Ti3O3N2 (Cmcm); PBEsol; volume per atom: 11.3 Å3/atom
Bi4PbCd3Li2 (P4/mmm, tetragonal); r²SCAN; volume per atom: 26.6 Å3/atom
NaK3O (P63/mmc, hexagonal); r2SCAN+rVV10; volume per atom: 43.2 Å3/atom
CsAlSi (P4/nmm); r²SCAN; volume per atom: 29.2 Å3/atom
A-type yttrium(III) oxide (P-3m1, trigonal); HSE06; volume per atom: 13.5 Å3/atom; vs measured: Y2O3 (Ia-3): volume = 14.91 Å³/atom (diffraction)
RbTh2P3O12 (R-3c, rhombohedral); r²SCAN; volume per atom: 17.9 Å3/atom
NiSrSi2 (Cmcm, orthorhombic); r²SCAN; volume per atom: 18.2 Å3/atom
YIr2Si2 (I4/mmm); r²SCAN; volume per atom: 16.4 Å3/atom; vs measured: YIr2Si2 (P4/nmm): volume = 16.12 Å³/atom (293 K, diffraction)
CaMg2Si2 (P4/mmm); r²SCAN; volume per atom: 21.3 Å3/atom
KYO2 (R-3m); r2SCAN+rVV10; volume per atom: 15.8 Å3/atom
dititanium carbide (Fd-3m, cubic); r²SCAN; volume per atom: 13.3 Å3/atom
Li2SnTe2 (P-3m1); r2SCAN+rVV10; volume per atom: 26.8 Å3/atom